First-principles data

[optB88-vdW] K₂MgI₄ (space group I4/mmm, #139): theoretical smallest valence-to-conduction band gap at the same k-point = 2.779 eV
[GW (G0W0 from PBE)] NaCl-type CaS, +1.6% (111) biaxial strain, out-of-plane dimension fixed: theoretical smallest valence-to-conduction band gap at the same k-point = 5.037 eV; vs experiment: unstrained CaS (Fm-3m): smallest direct gap 5.3 eV
[PBE0@PBE] antifluorite K₂Se, external pressure of 1 GPa: theoretical smallest valence-to-conduction band gap at the same k-point = 4.088 eV
[GGA-PBEsol] Sc₃GaN₄ (space group R3̄m, #166): theoretical smallest valence-to-conduction band gap at the same k-point = 1.483 eV
[MS2] MgZnO2 (space group P4/mmm), +1.2% biaxial strain in the (001) plane: theoretical smallest valence-to-conduction band gap at the same k-point = 2.960 eV; vs experiment: MgZnO2 (alloy, P63mc): band gap 4.5 eV (film)
[GGA-PBEsol] Ti₂Pt₂GeSi (space group P4̄m2, #115): theoretical smallest valence-to-conduction band gap at the same k-point = 0.895 eV
[GW (G0W0 from PBE)] B₂NP (space group P3m1, #156), uniaxial [11̄00] strain of +2.4%, laterally clamped: theoretical smallest valence-to-conduction band gap at the same k-point = 1.632 eV
[SCAN] B3 ZnO: theoretical smallest valence-to-conduction band gap at the same k-point = 1.063 eV; vs experiment: band gap 3.27 eV (zinc blende)
[GGA-PBE] calcite-type ZnCO₃, external pressure of 2.5 GPa: theoretical smallest valence-to-conduction band gap at the same k-point = 4.619 eV
[PBE0] wurtzite AgI: theoretical smallest valence-to-conduction band gap at the same k-point = 3.207 eV; vs experiment: band gap 2.8 eV
[GGA-PBE] Li₂S (space group Fm3̄m, #225), constrained to the Li₂Se lattice: theoretical smallest valence-to-conduction band gap at the same k-point = 3.650 eV
[HSE06@PBE] AlAs, uniaxial [001] strain of +1.6%, laterally clamped: theoretical smallest valence-to-conduction band gap at the same k-point = 2.604 eV; vs experiment: unstrained AlAs (zincblende, F-43m): smallest direct gap 3.14 eV (300 K, transmission)